Nd4GaSbS9 (Aea2): calculated and measured properties

### Volume
| source | value | notes |
|---|---|---|
| DFT-r2SCAN | 23.8 Å³/atom | calculated |
| measured | 23.14 Å³/atom | 293 K, diffraction |